Calculated properties

r2SCAN+rVV10 predicts that AuAgTe in No. 63 has an atomic volume of 24.6 Å3/atom.
In experiments on CaCO3 (R-3c), the volume is 12.14 Å³/atom (diffraction). DFT (PBE) gives calcite CaCO$_{3}$ an atomic volume of 12.7 Å3/atom.
Experimentally, VFeO4 (Cmcm) has a volume of 11.86 Å³/atom (diffraction). PBE+U gives VFeO$_{4}$ in No. 82 an atomic volume of 23.5 Å3/atom.
DFT (r2SCAN) predicts that MoRu$_{2}$Sb in No. 139 has an atomic volume of 15.6 Å3/atom.
r2SCAN+rVV10 gives K$_{2}$ZnC$_{2}$O$_{6}$ in No. 166 an atomic volume of 11.8 Å3/atom.
DFT (r2SCAN) predicts that TlSnI3 in Cmcm has an atomic volume of 40.9 Å3/atom.
r2SCAN+U predicts that NiMgCl$_{4}$ in No. 166 has an atomic volume of 22.2 Å3/atom.
DFT (PBE) gives NbTmHo$_{2}$O$_{7}$ in No. 8 an atomic volume of 13.3 Å3/atom.
DFT (r2SCAN) gives MoTiB$_{8}$ in No. 47 an atomic volume of 8.5 Å3/atom.
DFT (r2SCAN) gives Na2PuF8 in I4/mmm an atomic volume of 14.3 Å3/atom.
r2SCAN+rVV10 gives BaAg2Se2 in P-3m1 an atomic volume of 26.2 Å3/atom.
Measurements on In2Eu (P63/mmc) find a volume of 28.11 Å³/atom (diffraction). DFT (PBE) gives In$_{2}$Eu in No. 194 an atomic volume of 28.6 Å3/atom.
r2SCAN+rVV10 gives Co$_{2}$BiRbO$_{5}$ in No. 36 an atomic volume of 14.7 Å3/atom.
As measured, Ca2Bi (I4/mmm) has a volume of 30.71 Å³/atom (diffraction). r2SCAN+rVV10 predicts that Ca2Bi in I4/mmm has an atomic volume of 32.6 Å3/atom.
r2SCAN+U predicts that Cr$_{2}$O$_{2}$F$_{3}$ in No. 15 has an atomic volume of 10.3 Å3/atom.
DFT (r2SCAN) gives Be$_{3}$Sc$_{4}$Ge$_{4}$ in No. 25 an atomic volume of 16.5 Å3/atom.
PBE0 predicts that SrSnN2 in I-42d has an atomic volume of 16.9 Å3/atom.
DFT (r2SCAN) gives W$_{2}$NaRb$_{2}$CsO$_{8}$ in No. 164 an atomic volume of 19.1 Å3/atom.
r2SCAN+rVV10 gives Fe$_{2}$O$_{4}$H in No. 26 an atomic volume of 9.2 Å3/atom.
DFT (r2SCAN) gives Cd2AsCl in P-4m2 an atomic volume of 28.8 Å3/atom.
DFT (r2SCAN) predicts that Al$_{4}$Mo in No. 229 has an atomic volume of 20.3 Å3/atom.
Measurements on Mg3P2 (Pn-3m) find a volume of 20.75 Å³/atom (diffraction). r2SCAN+rVV10 gives Mg3P2 in P-3m1 an atomic volume of 19.2 Å3/atom.
When SrO2 (I4/mmm) is measured, the volume is 13.76 Å³/atom (diffraction). DFT (PBE) gives SrO$_{2}$ in No. 139 an atomic volume of 14.4 Å3/atom.
DFT (PBE) predicts that WRbF$_{7}$ in No. 186 has an atomic volume of 28.0 Å3/atom.